Relaxed structures from a DFT study of interstitial Fe in GeO2 (P42/mnm)

They can include metastable forms and reference structures, such as a clean host or a free molecule. Learned potentials proposed many of the starting structures, and made any amorphous part.

A periodic cell (FeGe78O156, charge +1, atomic moments summing to 2.9 μB), relaxed in r2SCAN:
235
Lattice="0 13.235 2.8701 -13.235 0 2.8701 8.8233 4.4117 11.4803" pbc="T T T"
Ge 0.001 0.004 0.003
O -5.299 0.851 1.42
O -0.856 0.868 1.43
Ge -2.209 2.207 1.433
O -0.861 5.266 1.439
O -3.074 1.35 2.865
O -7.496 1.363 2.858
O 1.345 1.351 2.872
O -10.153 3.081 2.899
O -5.751 3.057 2.866
O -1.349 3.063 2.868
Ge -8.805 4.433 2.896
Ge -4.411 4.409 2.87
Ge 0 4.408 2.875
O -7.455 5.773 2.886
O -3.065 5.755 2.869
O 1.345 5.756 2.876
O -5.742 7.481 2.885
O -1.344 7.472 2.867
Ge -4.39 8.81 2.878
Ge -0.003 8.818 2.867
O -3.066 10.167 2.879
O -1.352 11.886 2.873
O -9.69 0.866 4.299
Ge -11.031 2.212 4.316
Ge -6.618 2.211 4.296
Ge -2.206 2.204 4.299
Ge 2.204 2.207 4.306
O -12.377 3.553 4.311
O -7.956 3.562 4.317
O -3.551 3.552 4.305
O 0.857 3.552 4.313
O -9.678 5.281 4.319
O -5.264 5.27 4.307
O -0.864 5.264 4.306
Ge -11.032 6.62 4.313
Ge -6.611 6.62 4.32
Ge -2.201 6.612 4.297
Ge 2.204 6.616 4.309
O -7.961 7.959 4.313
O -3.541 7.957 4.311
O 0.867 7.968 4.298
O -9.682 9.668 4.314
O -5.257 9.666 4.309
O -0.854 9.689 4.295
Ge -6.593 11.001 4.31
Ge -2.202 11.034 4.308
O -3.555 12.38 4.309
O 0.862 12.384 4.301
O -10.171 3.069 5.747
O -5.759 3.056 5.734
O -1.352 3.054 5.743
O 3.073 3.053 5.74
Ge -8.825 4.416 5.75
Ge -4.409 4.41 5.736
Ge -0.013 4.411 5.739
O -7.482 5.763 5.747
O -3.053 5.762 5.743
O 1.331 5.765 5.75
O -10.172 7.472 5.748
O -1.325 7.483 5.714
O 3.073 7.466 5.742
Ge -8.822 8.815 5.744
Ge -4.401 8.816 5.74
Ge 0.018 8.84 5.717
O -11.889 10.162 5.745
O -7.476 10.165 5.74
O -3.063 10.173 5.738
O 1.364 10.187 5.725
O -10.174 11.888 5.729
O -5.759 11.886 5.738
O -1.362 11.916 5.729
Ge -8.84 13.247 5.734
Ge -4.425 13.241 5.734
Ge -0.001 13.242 5.735
O -5.751 7.47 5.751
Ge -2.167 6.645 7.144
O -0.822 9.769 7.121
Ge -6.632 2.201 7.157
O -3.569 3.52 7.165
O 0.887 3.531 7.151
O 5.273 3.548 7.169
O -7.964 3.555 7.18
O -5.309 5.233 7.164
O -0.856 5.24 7.206
O -9.686 5.268 7.185
O 3.533 5.258 7.189
Ge -6.623 6.612 7.179
Ge 2.19 6.626 7.174
O -7.964 7.963 7.181
O -3.558 7.977 7.183
O 0.907 8.025 7.156
O -9.679 9.684 7.172
O -5.286 9.699 7.154
O 3.552 9.688 7.173
Ge -11.023 11.036 7.165
Ge -6.639 11.045 7.167
Ge -2.217 11.054 7.163
Ge 2.223 11.053 7.153
O -7.972 12.39 7.163
O -3.568 12.38 7.171
O 0.862 12.381 7.166
O -5.284 14.093 7.167
O -0.858 14.096 7.172
O -3.158 5.731 8.494
O -1.294 7.612 8.459
Ge 0.027 8.956 8.549
O -5.783 3.036 8.617
O -1.338 2.979 8.586
Ge -4.469 4.34 8.583
Ge 0.037 4.271 8.592
Ge -8.832 4.412 8.614
Ge 4.418 4.392 8.605
O -7.475 5.755 8.623
O 1.289 5.794 8.645
O 5.758 5.753 8.606
O -5.761 7.478 8.609
O 3.076 7.47 8.603
Ge -8.829 8.825 8.607
Ge 4.416 8.838 8.608
Ge -4.46 8.88 8.582
O -7.485 10.178 8.604
O -3.065 10.173 8.606
O 1.377 10.22 8.603
O -10.16 11.901 8.597
O -5.772 11.894 8.602
O -1.356 11.894 8.605
O 3.081 11.901 8.599
Ge -8.827 13.248 8.599
Ge -4.428 13.235 8.603
Ge 0.001 13.232 8.602
Ge 4.412 13.239 8.599
O -7.485 14.585 8.597
O -3.07 14.567 8.597
O 1.356 14.57 8.607
O 0.941 3.476 10.043
O -3.545 3.565 10.044
O -0.886 4.933 10.042
O 3.555 5.244 10.043
O -5.226 5.292 10.046
Ge -2.75 6.495 10.046
Ge -6.63 6.629 10.049
Ge 2.289 6.61 10.044
Fe -0.627 6.761 10.05
O -7.965 7.975 10.046
O -3.647 8.029 10.047
O 5.262 7.967 10.043
O 0.898 8.051 10.044
O -5.294 9.715 10.046
O -0.841 9.722 10.045
O 3.549 9.685 10.046
Ge -6.637 11.045 10.038
Ge -2.218 11.043 10.045
Ge 2.237 11.065 10.044
O -7.968 12.385 10.035
O -3.569 12.375 10.04
O 0.864 12.373 10.041
O 5.274 12.38 10.038
O -9.683 14.098 10.038
O -5.284 14.092 10.039
O -0.86 14.072 10.037
O 3.567 14.082 10.044
Ge -2.218 15.405 10.031
Ge 2.23 15.412 10.04
Ge 6.609 6.613 10.051
O 1.286 5.796 11.44
Ge -4.47 4.342 11.507
Ge 0.036 4.272 11.494
Ge 4.417 4.396 11.486
O 5.741 5.764 11.483
O -5.765 7.481 11.488
O 3.075 7.472 11.483
O 7.472 7.476 11.478
Ge 4.42 8.832 11.484
Ge -4.459 8.879 11.512
Ge 0.027 8.959 11.541
O -7.482 10.18 11.482
O -3.066 10.172 11.486
O 1.378 10.22 11.485
O 5.753 10.177 11.48
O -5.771 11.891 11.478
O -1.357 11.893 11.483
O 3.084 11.898 11.487
Ge -4.431 13.23 11.477
Ge 0.004 13.228 11.48
Ge 4.428 13.223 11.482
O -7.486 14.576 11.468
O -3.087 14.567 11.478
O 1.365 14.556 11.471
O 5.75 14.574 11.488
O 3.09 16.27 11.473
O -3.162 5.735 11.598
O -1.299 7.62 11.633
O -5.312 5.237 12.928
O -0.858 5.249 12.879
Ge 2.188 6.629 12.911
Ge -2.17 6.652 12.948
O -3.565 7.98 12.915
O 0.904 8.027 12.935
O 5.272 7.969 12.914
O -5.289 9.7 12.939
O 3.554 9.685 12.916
Ge -6.63 11.043 12.918
Ge 2.229 11.05 12.936
Ge 6.621 11.022 12.918
Ge -2.218 11.05 12.929
O -3.572 12.373 12.912
O 0.866 12.375 12.921
O 5.283 12.369 12.919
O -5.289 14.085 12.915
O -0.857 14.078 12.915
O 3.574 14.071 12.92
O 7.958 14.092 12.916
Ge -6.646 15.408 12.913
Ge -2.215 15.409 12.913
Ge 2.25 15.391 12.917
Ge 6.611 15.428 12.93
O 5.276 16.782 12.915
O -0.821 9.773 12.971
O -3.057 5.77 14.349
O -3.087 14.569 14.346
O -5.786 16.274 14.341
Ge -4.41 8.82 14.362
O -3.068 10.172 14.357
O -5.767 11.889 14.353
O -1.366 11.912 14.365
Ge -4.424 13.227 14.352
Ge 0.004 13.228 14.359
O 1.364 14.56 14.36
O -1.338 16.218 14.369
O 3.088 16.272 14.357
O -3.561 12.374 15.787
Ge -2.218 15.408 15.792
O -3.57 16.76 15.793
O 0.887 16.774 15.806

A periodic cell (FeGe78O156, charge +3, atomic moments summing to 1 μB), relaxed in r2SCAN:
235
Lattice="0 13.235 2.8701 -13.235 0 2.8701 8.8233 4.4117 11.4803" pbc="T T T"
O -5.274 0.862 1.433
Ge -2.251 2.259 1.439
O -0.892 5.293 1.443
O -0.894 0.868 1.461
O 1.359 1.382 2.827
O -7.43 1.42 2.868
O -3.073 1.365 2.867
O -5.74 3.084 2.869
O -1.351 3.076 2.865
Ge -4.408 4.43 2.874
Ge -0.029 4.45 2.888
O -7.458 5.774 2.868
O -3.076 5.764 2.872
O 1.34 5.769 2.873
O -5.746 7.472 2.869
O -1.364 7.461 2.872
Ge -4.414 8.806 2.866
Ge -0.036 8.778 2.871
O -3.083 10.152 2.872
O -1.393 11.816 2.873
O -9.787 0.766 4.161
O 0.959 12.466 4.173
Ge -2.21 2.216 4.307
Ge 2.203 2.215 4.314
Ge -6.575 2.253 4.326
Ge -11.062 2.397 4.337
O -12.407 3.631 4.304
O -7.951 3.568 4.302
O -3.553 3.557 4.307
O 0.858 3.559 4.294
O -9.681 5.267 4.309
O -5.265 5.264 4.316
O -0.868 5.274 4.321
Ge -11.029 6.617 4.305
Ge -6.586 6.609 4.311
Ge -2.217 6.608 4.313
Ge 2.211 6.607 4.311
O -7.931 7.942 4.297
O -3.544 7.959 4.306
O 0.863 7.966 4.308
O -9.652 9.604 4.305
O -5.251 9.66 4.318
O -0.867 9.667 4.304
Ge -6.573 10.977 4.301
Ge -2.244 10.981 4.328
O -3.549 12.374 4.308
O -7.527 1.362 5.701
O -10.134 3.068 5.749
O -1.344 3.064 5.74
O 3.073 3.06 5.739
Ge -8.789 4.44 5.747
Ge 0.004 4.406 5.747
O -7.455 5.763 5.746
O 1.346 5.753 5.743
O -10.158 7.46 5.742
O -1.354 7.462 5.745
O 3.07 7.463 5.745
Ge -8.769 8.752 5.743
Ge -4.393 8.788 5.749
Ge -0.026 8.79 5.746
O -11.903 10.134 5.737
O -7.477 10.164 5.743
O 1.309 10.171 5.749
O -10.062 11.702 5.747
O -5.774 11.892 5.74
O -1.301 11.877 5.705
Fe -11.029 13.235 5.74
Ge -4.405 13.243 5.74
Ge -8.517 13.25 5.736
Ge 0.013 13.267 5.749
O -5.753 3.065 5.763
Ge -4.394 4.411 5.751
O -3.064 5.755 5.75
O -5.74 7.465 5.75
O -3.065 10.164 5.763
O 0.879 12.4 7.149
Ge -6.631 2.196 7.178
O -3.543 3.55 7.185
O 0.86 3.548 7.179
O -7.956 3.554 7.178
O 5.287 3.558 7.188
O -9.673 5.267 7.178
O -5.257 5.261 7.186
O -0.858 5.261 7.185
O 3.552 5.262 7.18
Ge -6.587 6.6 7.191
Ge -2.198 6.602 7.186
Ge 2.203 6.609 7.178
O -7.931 7.94 7.189
O -3.536 7.952 7.187
O 0.856 7.96 7.177
O -9.656 9.602 7.176
O -5.25 9.658 7.175
O -0.861 9.677 7.174
O 3.544 9.677 7.156
Ge -11 10.841 7.206
Ge -6.57 10.979 7.181
Ge -2.187 11.037 7.178
Ge 2.206 11.03 7.179
O -7.931 12.372 7.198
O -3.541 12.383 7.163
O -5.278 14.094 7.173
O -0.852 14.106 7.164
O -5.748 3.059 8.615
O -1.345 3.059 8.618
O 3.064 3.063 8.615
Ge -8.815 4.411 8.618
Ge -4.404 4.402 8.617
Ge 0 4.401 8.613
Ge 4.407 4.412 8.615
O -3.062 5.75 8.624
O -7.463 5.752 8.621
O 1.336 5.75 8.619
O 5.752 5.767 8.618
O -5.742 7.47 8.625
O -1.339 7.464 8.619
O 3.057 7.47 8.612
Ge -8.797 8.783 8.626
Ge -4.388 8.814 8.617
Ge 0 8.823 8.611
Ge 4.388 8.833 8.604
O -7.481 10.167 8.603
O -3.057 10.178 8.609
O 1.339 10.183 8.601
O -10.181 11.859 8.568
O -5.752 11.879 8.603
O -1.336 11.897 8.602
O 3.062 11.897 8.596
Ge -8.834 13.206 8.619
Ge -4.407 13.235 8.606
Ge 0 13.245 8.607
Ge 4.405 13.245 8.605
O -3.064 14.584 8.605
O 1.345 14.587 8.603
Ge -2.206 6.616 10.042
Ge 2.187 6.61 10.043
Ge 6.57 6.668 10.04
O 0.861 7.97 10.047
O 5.25 7.989 10.045
O -5.275 9.686 10.029
O -0.856 9.687 10.044
O 3.536 9.696 10.033
Ge -6.621 11.031 10.039
Ge -2.204 11.038 10.042
Ge 2.198 11.046 10.035
O -7.974 12.377 10.036
O -3.552 12.385 10.041
O 0.858 12.386 10.036
O 5.257 12.387 10.036
O -9.705 14.082 10.016
O -5.287 14.09 10.033
O -0.86 14.099 10.042
O 3.544 14.097 10.036
Ge -2.205 15.438 10.043
Ge 2.205 15.444 10.048
O 0.852 3.541 10.056
O -3.53 3.565 10.076
O -0.879 5.247 10.071
O -5.26 5.27 10.056
O 3.541 5.264 10.058
Ge -6.613 6.617 10.053
O -7.959 7.961 10.062
O -3.544 7.969 10.064
Ge -4.401 4.441 11.472
Ge -0.013 4.38 11.471
Ge 4.405 4.404 11.482
Ge 8.518 4.398 11.485
O -3.054 5.787 11.523
O 1.301 5.77 11.517
O 5.774 5.755 11.482
O -5.754 7.48 11.488
O -1.309 7.475 11.471
O 3.065 7.483 11.458
O 7.477 7.482 11.478
Ge -4.437 8.864 11.464
Ge 0.026 8.857 11.475
Ge 4.393 8.859 11.47
O -7.493 10.178 11.466
O -3.07 10.184 11.475
O 1.355 10.185 11.476
O 5.741 10.182 11.471
O -5.772 11.895 11.47
O -1.346 11.894 11.478
O 3.065 11.893 11.47
O 7.456 11.884 11.475
Ge -4.42 13.237 11.473
Ge -0.004 13.241 11.473
Ge 4.394 13.237 11.47
O -7.487 14.589 11.477
O -3.072 14.588 11.482
O 1.344 14.583 11.481
O 5.753 14.582 11.459
O -5.303 5.275 12.894
Ge 2.245 6.667 12.894
Ge -2.234 6.805 12.885
O -3.578 8.044 12.914
O 0.867 7.98 12.917
O 5.251 7.987 12.903
O -5.304 9.707 12.901
O -0.862 9.681 12.912
O 3.546 9.689 12.914
Ge -6.648 11.047 12.9
Ge -2.211 11.04 12.91
Ge 2.219 11.039 12.908
Ge 6.587 11.038 12.91
O -3.561 12.38 12.912
O 0.869 12.373 12.899
O 5.266 12.384 12.904
O -5.279 14.093 12.913
O -0.858 14.087 12.927
O 3.553 14.09 12.914
O 7.952 14.079 12.919
Ge -2.201 15.431 12.906
Ge 2.21 15.431 12.914
Ge 6.576 15.395 12.896
Ge -6.603 15.451 12.914
O 5.279 16.788 12.918
O -0.958 5.18 13.047
O -3.173 5.944 14.344
Ge -4.466 8.894 14.347
Ge 0.036 8.868 14.35
O -3.077 10.187 14.349
O -1.339 11.878 14.348
Ge -4.446 13.207 14.344
Ge 0.029 13.197 14.332
O -3.101 14.579 14.341
O -1.332 7.512 14.353
O 1.351 14.571 14.356
O -5.708 16.286 14.391
O -1.358 16.265 14.394
O 3.073 16.282 14.354
O -3.554 12.38 15.782
Ge -2.173 15.25 15.754
O 0.894 16.779 15.76
O -3.447 16.881 15.93

A periodic cell (FeGe32O64, charge +4, net moment 2 μB), relaxed in HSE06 with forces of up to 0.13 eV/Å left:
97
Lattice="0 8.8233 -5.7402 8.8233 0 -5.7402 -8.8233 0 -5.7402" pbc="T T T"
O 0.975 8.082 -15.954
O -1.29 7.458 -14.38
O 1.297 5.779 -14.332
Ge 4.406 8.773 -14.315
O 0.835 3.615 -12.91
O -0.873 5.26 -12.915
Ge -2.151 6.604 -12.91
Ge 2.196 6.628 -12.898
O -3.509 7.988 -12.935
O 0.874 8.005 -12.928
O 5.269 7.953 -12.909
O 1.266 1.48 -11.474
O -1.353 3.036 -11.474
O 3.052 3.087 -11.474
Ge -4.37 4.382 -11.474
Ge -0.046 4.445 -11.474
Ge 4.418 4.453 -11.474
O -3.063 5.79 -11.474
O 1.32 5.79 -11.474
O 5.738 5.762 -11.474
O -5.682 7.347 -11.474
O -1.343 7.494 -11.474
O 3.06 7.465 -11.474
Ge 4.395 8.805 -11.474
Ge 8.469 8.786 -11.475
Ge 2.196 6.628 -10.05
O -0.907 0.839 -10.014
Ge -2.265 2.223 -10.039
Ge 2.18 2.408 -9.988
O -3.543 3.566 -10.033
O 0.834 3.615 -10.038
O 5.279 3.577 -10.049
O -5.25 5.212 -10.038
O -0.873 5.26 -10.033
O 3.537 5.259 -10.026
Ge -6.596 6.418 -9.988
Ge -2.151 6.604 -10.039
Ge 6.583 6.571 -10.017
O -3.509 7.987 -10.013
O 0.873 8.005 -10.02
O 5.269 7.953 -10.039
Ge 0.002 0.053 -8.575
O -3.126 1.369 -8.568
O 1.359 1.387 -8.643
O 5.697 1.369 -8.64
O -5.713 3.047 -8.616
O -1.352 3.048 -8.628
O 3.11 3.048 -8.592
O 7.472 3.048 -8.581
Ge -4.375 4.414 -8.586
Ge -0.041 4.412 -8.586
Ge 4.449 4.414 -8.622
Ge 8.782 4.412 -8.622
O -3.064 5.778 -8.628
O 1.297 5.779 -8.616
O 5.759 5.778 -8.581
O -5.775 7.439 -8.643
O 3.048 7.439 -8.565
O -1.29 7.458 -8.568
Ge 4.406 8.773 -8.633
O 3.534 0.821 -7.188
O -0.862 0.873 -7.169
Ge 2.211 2.198 -7.158
Ge 6.558 2.223 -7.169
Ge -2.176 2.255 -7.191
Ge -6.643 2.408 -7.22
O -3.544 3.577 -7.159
O 0.87 3.568 -7.182
O 5.28 3.566 -7.175
O -0.872 5.25 -7.159
O 3.573 5.212 -7.17
O -5.287 5.259 -7.182
Ge 2.228 6.418 -7.22
Ge -2.24 6.571 -7.191
O -5.391 0.744 -6.994
O 0.974 8.083 -6.993
Fe -6.62 0.002 -5.734
Ge -4.062 0.04 -5.734
Ge 0.012 0.021 -5.734
O 5.75 1.332 -5.734
O -3.013 1.436 -5.734
O 1.347 1.361 -5.734
O 3.087 3.036 -5.734
O -1.331 3.064 -5.734
Ge -0.011 4.374 -5.734
O 1.355 5.739 -5.734
O -1.403 7.391 -5.734
O -5.39 0.743 -4.474
O 3.534 0.821 -4.28
O -0.862 0.873 -4.3
Ge 2.211 2.198 -4.311
Ge -2.176 2.256 -4.277
O 0.87 3.568 -4.285
O -0.872 5.25 -4.309
Ge 0.001 0.054 -2.894
O 1.359 1.387 -2.825
O -0.907 0.839 -1.455

A periodic cell (FeGe32O64, charge +3, net moment 1 μB), relaxed in HSE06 with forces of up to 0.20 eV/Å left:
97
Lattice="0 8.8233 -5.7402 8.8233 0 -5.7402 -8.8233 0 -5.7402" pbc="T T T"
O 0.965 8.083 -15.933
O -1.284 7.468 -14.382
O 1.314 5.798 -14.348
Ge 4.401 8.807 -14.337
O 0.854 3.64 -12.923
O -0.867 5.276 -12.92
Ge -2.151 6.62 -12.919
Ge 2.209 6.641 -12.908
O -3.493 8.006 -12.94
O 0.886 8.015 -12.932
O 5.275 7.981 -12.922
O 1.245 1.53 -11.482
O -1.339 3.052 -11.481
O 3.074 3.106 -11.48
Ge -4.371 4.401 -11.48
Ge -0.029 4.455 -11.481
Ge 4.429 4.461 -11.481
O -3.059 5.805 -11.481
O 1.332 5.806 -11.481
O 5.746 5.788 -11.481
O -5.643 7.326 -11.479
O -1.332 7.5 -11.481
O 3.074 7.477 -11.48
Ge 8.519 8.819 -11.482
O 5.295 3.592 -10.055
Ge 2.208 6.641 -10.053
O -0.906 0.85 -10.021
Ge -2.248 2.236 -10.044
Ge 2.184 2.395 -10.014
O -3.532 3.581 -10.042
O 0.854 3.64 -10.039
O -5.254 5.216 -10.039
O -0.867 5.276 -10.042
O 3.548 5.274 -10.034
Ge -6.584 6.462 -10.016
Ge -2.15 6.62 -10.042
Ge 6.592 6.601 -10.024
O -3.492 8.006 -10.02
O 0.885 8.016 -10.03
O 5.274 7.981 -10.038
Ge 0.025 0.047 -8.599
O -3.115 1.389 -8.58
O 1.36 1.402 -8.648
O 5.708 1.389 -8.642
O -5.713 3.059 -8.614
O -1.34 3.064 -8.63
O 3.111 3.059 -8.608
O 7.483 3.063 -8.591
Ge -4.373 4.423 -8.594
Ge -0.026 4.434 -8.594
Ge 4.451 4.423 -8.628
Ge 8.797 4.434 -8.628
O -3.06 5.792 -8.63
O 1.314 5.798 -8.613
O 5.763 5.792 -8.591
O -5.759 7.453 -8.646
O -1.283 7.469 -8.58
O 3.063 7.453 -8.574
Ge 4.398 8.809 -8.622
O 3.539 0.841 -7.192
O -0.85 0.876 -7.184
Ge 2.215 2.216 -7.171
Ge 6.574 2.236 -7.177
Ge -2.168 2.255 -7.196
Ge -6.639 2.395 -7.208
O -3.529 3.592 -7.166
O 0.875 3.583 -7.187
O 5.291 3.581 -7.179
O 3.571 5.216 -7.182
O -5.275 5.273 -7.187
O -0.871 5.264 -7.166
Ge 2.24 6.461 -7.205
Ge -2.231 6.601 -7.197
O -5.366 0.774 -7.029
O 0.966 8.084 -7.024
Fe -6.611 0.015 -5.74
Ge -4.094 0.038 -5.74
Ge 0.018 0.034 -5.742
Ge 4.405 0 -5.74
O -3.009 1.428 -5.741
O 1.351 1.38 -5.741
O 5.755 1.355 -5.74
O 3.091 3.05 -5.741
O -1.321 3.069 -5.741
Ge -0.005 4.396 -5.741
O 1.348 5.75 -5.741
O -1.391 7.428 -5.74
O -5.365 0.773 -4.457
O 3.538 0.841 -4.29
O -0.851 0.876 -4.299
Ge 2.215 2.216 -4.312
Ge -2.169 2.256 -4.286
O 0.875 3.583 -4.294
O -0.87 5.265 -4.315
Ge 0.023 0.05 -2.885
O 1.358 1.402 -2.835
O -0.907 0.851 -1.462

A periodic cell (FeGe32O64, charge +2), relaxed in HSE06 with forces of up to 0.18 eV/Å left:
97
Lattice="0 8.8233 -5.7402 8.8233 0 -5.7402 -8.8233 0 -5.7402" pbc="T T T"
O 0.95 8.053 -15.89
O 1.326 5.796 -14.352
O -1.299 7.472 -14.373
O 0.861 3.649 -12.929
O -0.867 5.281 -12.917
Ge -2.164 6.622 -12.919
Ge 2.215 6.64 -12.912
O -3.507 8.007 -12.931
O 0.881 8.008 -12.928
O 5.272 7.988 -12.925
O 1.239 1.582 -11.481
O -1.337 3.059 -11.481
O 3.085 3.115 -11.481
Ge -4.38 4.401 -11.481
Ge -0.017 4.453 -11.481
Ge 4.428 4.455 -11.481
O -3.061 5.798 -11.481
O 1.34 5.805 -11.481
O 5.749 5.792 -11.481
O -5.638 7.262 -11.481
O 7.441 7.447 -11.481
O -1.337 7.496 -11.481
O 3.076 7.481 -11.481
Ge 8.588 8.818 -11.481
O 5.297 3.588 -10.053
O -0.894 0.849 -10.029
Ge -2.235 2.232 -10.045
Ge 2.182 2.367 -10.028
O -3.531 3.575 -10.043
O 0.86 3.649 -10.032
O -5.26 5.203 -10.032
O -0.866 5.281 -10.044
O 3.556 5.278 -10.036
Ge -6.581 6.486 -10.03
Ge -2.164 6.622 -10.043
Ge 2.215 6.64 -10.05
Ge 6.595 6.614 -10.026
O -3.507 8.007 -10.03
O 0.881 8.008 -10.034
O 5.272 7.988 -10.036
Ge 0.031 0.035 -8.608
Ge 4.39 0.001 -8.607
O -3.099 1.385 -8.588
O 1.352 1.399 -8.637
O 5.724 1.385 -8.633
O -5.726 3.062 -8.61
O -1.337 3.066 -8.628
O 3.097 3.062 -8.611
O 7.487 3.066 -8.593
Ge -4.38 4.416 -8.596
Ge -0.019 4.44 -8.596
Ge 4.443 4.416 -8.626
Ge 8.804 4.439 -8.626
O -3.064 5.791 -8.628
O 1.327 5.796 -8.609
O 5.76 5.791 -8.594
O -5.753 7.456 -8.638
O -1.299 7.472 -8.589
O 3.07 7.456 -8.583
O 3.541 0.85 -7.187
O -0.85 0.87 -7.185
Ge -2.17 2.246 -7.196
Ge 2.209 2.219 -7.173
Ge 6.589 2.232 -7.176
Ge -6.64 2.367 -7.194
O -3.527 3.588 -7.169
O 0.866 3.579 -7.185
O 5.292 3.575 -7.178
O 3.563 5.204 -7.189
O -5.267 5.278 -7.185
O -0.875 5.268 -7.17
Ge 2.242 6.486 -7.191
Ge -2.229 6.614 -7.195
O -5.346 0.808 -7.075
O 0.95 8.053 -7.072
Fe -6.605 0.014 -5.741
Ge -4.151 0.042 -5.74
Ge 0.015 0.029 -5.741
Ge 4.409 0.005 -5.74
O -3.015 1.413 -5.741
O 1.348 1.377 -5.741
O 5.758 1.36 -5.74
O -1.326 3.067 -5.741
O 3.083 3.05 -5.741
Ge -0.007 4.403 -5.741
O 1.333 5.739 -5.74
O -5.346 0.807 -4.407
O 3.541 0.85 -4.295
O -0.85 0.869 -4.297
Ge -2.169 2.246 -4.286
Ge 2.208 2.219 -4.308
O 0.866 3.579 -4.296
O -0.875 5.268 -4.311
Ge 0.031 0.035 -2.873
Ge 4.389 0.001 -2.874
O 1.352 1.399 -2.844
O -0.894 0.849 -1.453

A periodic cell (FeGe32O64, charge +1, net moment 3 μB), relaxed in HSE06 with forces of up to 0.12 eV/Å left:
97
Lattice="0 8.8233 -5.7402 8.8233 0 -5.7402 -8.8233 0 -5.7402" pbc="T T T"
O 0.855 7.984 -15.787
O 1.336 5.762 -14.354
Ge -0.051 4.454 -14.318
O -1.329 7.465 -14.348
O 3.043 7.48 -14.348
O 0.838 3.578 -12.913
O -0.877 5.279 -12.895
Ge -2.201 6.625 -12.936
Ge 2.178 6.617 -12.918
O -3.542 7.968 -12.902
O 0.832 7.963 -12.919
O 5.282 7.968 -12.933
O 1.348 1.369 -11.487
O -1.35 3.054 -11.485
O 3.068 3.076 -11.454
Ge -0.004 4.417 -11.473
Ge 4.419 4.432 -11.468
Ge -4.406 4.535 -11.545
O -3.065 5.805 -11.491
O 1.319 5.77 -11.476
O 3.045 7.43 -11.497
O -5.78 7.481 -11.488
O -1.37 7.469 -11.475
Ge 4.431 8.697 -11.497
Ge -0.073 8.776 -11.51
O -0.854 0.849 -10.048
Ge -2.131 2.2 -10.048
Ge 2.196 2.215 -10.047
O -3.533 3.642 -10.047
O 0.839 3.56 -10.047
O 5.276 3.578 -10.047
O -5.266 5.302 -10.047
O -0.887 5.262 -10.048
O 3.555 5.278 -10.047
Ge -6.629 6.634 -10.048
Ge -2.227 6.628 -10.047
Ge 2.185 6.613 -10.048
Ge 6.646 6.608 -10.047
O 5.339 7.907 -10.048
O -3.571 7.984 -10.047
O 0.846 8.005 -10.047
O -3.132 1.392 -8.654
Ge 0.003 0.006 -8.61
Ge 4.384 0.017 -8.615
O 1.347 1.369 -8.607
O 5.744 1.365 -8.612
O -1.351 3.053 -8.609
O 3.069 3.076 -8.64
O 7.468 3.06 -8.605
Ge -0.004 4.417 -8.622
Ge 4.419 4.432 -8.627
O -3.065 5.805 -8.603
O 1.319 5.771 -8.619
O 5.776 5.77 -8.613
O 3.045 7.428 -8.598
O -1.369 7.469 -8.621
Ge 4.431 8.696 -8.599
Ge -0.072 8.776 -8.585
Ge -4.406 4.537 -8.55
O -5.72 3.203 -8.445
O -5.276 0.84 -7.203
O -0.921 0.829 -7.201
O 3.547 0.839 -7.153
Ge -2.239 2.218 -7.181
Ge 2.239 2.249 -7.21
Ge 6.584 2.218 -7.173
O -3.523 3.614 -7.159
O 0.839 3.578 -7.181
O 5.301 3.614 -7.196
O -0.877 5.28 -7.2
O 3.575 5.34 -7.223
Ge -2.2 6.625 -7.16
Ge 2.178 6.617 -7.176
O 0.832 7.962 -7.176
Ge -6.585 2.249 -7.145
O -5.247 5.341 -7.131
O 1.233 1.345 -5.851
O 3.106 3.2 -5.908
Ge -0.051 4.454 -5.777
Ge -8.82 0.006 -5.745
Ge -4.439 0.017 -5.741
O -3.081 1.365 -5.742
O 5.691 1.391 -5.701
O -1.355 3.061 -5.749
O -3.047 5.77 -5.742
O 1.335 5.762 -5.74
O -1.328 7.465 -5.747
O 3.535 0.533 -4.308
O -5.286 0.86 -4.308
O -0.835 0.887 -4.308
Ge 1.632 2.085 -4.307
Ge -2.228 2.227 -4.308
Fe 3.768 2.357 -4.304
O 0.751 3.604 -4.307
O -0.869 5.282 -4.307
O 1.233 1.346 -2.764
O -0.92 0.829 -1.414
